| Compound | Symmetry | Case | observed | Theory | Remark | Result |
|---|---|---|---|---|---|---|
| H6 Pt1 Zn1 | R-3, No. 148 | - | - | hybrid DFT (HSE06) | - | ΔEf 0.1 eV atom⁻¹ |
| Cs3 La1 S6 Sc2 | Cm, No. 8 | - | - | DFT (r2SCAN) | doubtful | hole effective mass mh* harmonically averaged over directions 0.805 m_e |
| ordered Mg0.875Cd0.125O | Pmmm, No. 47 | constrained to the Mg7ZnO8 lattice | - | hybrid DFT (HSE06) | - | calculated direct gap Eg,dir 5.689 eV |
| Co4 Nb1 Ni1 | F-43m, No. 216 | constrained to the NbIrCo4 lattice | - | DFT (r2SCAN) | - | electronic DOS in a window of about ±0.2 eV centered on the Fermi energy 1.121 states/eV per atom; spin polarisation in the vicinity of the Fermi level -58.09 %; largest atomic spin magnetic moment 1.836 μ_B |
| S3 Se5 Sn3 Ti1 | P3m1, No. 156 | uniaxially strained by -0.8% along [1-100] | - | optPBE-vdW | doubtful: the cells may differ in a second way, such as a distortion that only some of them made, so their differences needn't come from the stated change | calculated band gap 0.3 eV |
| Cd2 Gd2 Ge4 Ni1 Pt1 | C222, No. 21 | - | - | PBEsol+SOC | - | magnetization M 1.4 Bohr magnetons per atom |
| Au4 Sc1 | I4/m, No. 87 | - | formation enthalpy = -286.5 kJ/mol (high-temperature direct synthesis calorimetry) | AM05 | doubtful: it includes the strain energy of another functional's geometry | ΔEf -0.6 eV atom⁻¹ |
| Co3 Ta1 Ti4 | P4/mmm, No. 123 | uniaxially strained by +0.8% along [110] | - | PET-OMat-S (machine-learned potential) | without LO-TO splitting | highest optical phonon frequency at Γ 302 1/cm |
| B4PAsSb2 | R3m | - | - | DFT (PBEsol) | - | C13 40.99 GPa; C33 303.7 GPa; C44 94.83 GPa; νH 0.169; Vickers hardness predicted by an empirical model 15.84 GPa; polycrystalline longitudinal sound velocity 6.997 km s⁻¹ |
| MgZnO2 | P-4m2 | -1% biaxial strain in the (001) plane | MgZnO2 (alloy, P63mc): band gap = 4.5 eV (film) | DFT (r2SCAN) | - | calculated direct gap Eg,dir 2.221 eV |
| ordered Ga0.5Al0.5N | Cm, No. 8 | uniaxially strained by +0.75% along [100] | - | DFT (PBEsol) | - | calculated band gap 2.9 eV |
| P1 S3 Tl1 | Immm, No. 71 | - | a = 6.892, b = 7.932, c = 9.019 Å (diffraction, on the paper's own axes) | DFT (r2SCAN) | - | lattice constant a 6.981 Å; lattice constant b 8.075 Å; c-axis lattice parameter 9.080 Å; calculated density 4.302 g/cm^3; avg. NN distance rNN 2.287 Å |